DFT results

We ran PBE on ScInN2 [P4/mmm] and found that its average electron effective mass is 0.10 m_0.

When C2 Zr1 [P6/mmm] is calculated with PW91, the calculated energy band gap is 0.00 eV.

We ran r2SCAN on C1 Hf2 N1 [R3m] and found that its V/N is 15.2 Å³/atom.

When Cu1 Nb1 [I4_1/amd] is calculated with PBEsol, the E_form is 0.20 eV/atom.

We ran PBEsol on alpha-BeSO4 (+1% biaxial strain in the (001) plane) and found that its transverse sound velocity vt of the polycrystalline aggregate is 3.659 km s⁻¹ and its Debye temperature derived from elastic moduli is 520.5 K.

We ran LDA on Cu2 Ga1 In1 O4 [R-3m] and found that its E_form is -1.36 eV/atom.

When CdAs2 [I4122] (at 0.5 GPa) is calculated with PBEsol, the min. optical phonon freq. at Γ (imag. as negative) is 49.80 cm-1, the lattice thermal conductivity at 300 K, averaged over x, y and z is 3.162 W/(m K), the lattice thermal conductivity perpendicular to the c axis at 300 K is 2.321 W/(m K), the κL along the c axis at 300 K is 4.844 W/(m K) and the isotropic average of the lattice thermal conductivity tensor at 300 K in the absence of isotopic disorder is 3.180 W/(m K).

We ran MEAM (force field) on Ti [P6/mmm] (remark: without LO-TO splitting) and found that its maximum zone-center phonon frequency (no LO-TO splitting) is 253 cm-1.

When cubic TiC is calculated with GFN1-xTB (tight binding), the V/N is 9.8 Å³/atom. Experiment gives TiC (Fm-3m) a volume of 10.13 Å³/atom (diffraction).

We ran r2SCAN on wurtzite ZnS [P6_3mc] (-3% biaxial strain in the (11-20) plane, other dimensions held) and found that its average electron effective mass is 0.21 m_0. When unstrained ZnS (P63mc) is measured, the electron mass is 0.28 m_e (experimental value quoted from Madelung's 1992 compilation).

We ran rev-vdW-DF2 on CdCl2-type CdBr2 [R-3m] (+1.2% biaxial strain in the (0001) plane) and found that its a is 4.056 Å, its c-axis length is 18.66 Å, its volumetric mass density is 5.101 g/cc, its ⟨dNN⟩ is 2.812 Å, its shortest bond length from Cd to its first coordination sphere is 2.812 Å and its maximum distance from Cd to its first-shell neighbors is 2.812 Å. In experiments on unstrained CdBr2 (R-3m), a = 3.95 Å and the density is 5192 kg/m³, or 5.192 g/cm³ (298 K).

When cubic ZrAl3 is calculated with PBEsol, the bulk modulus is 109 GPa.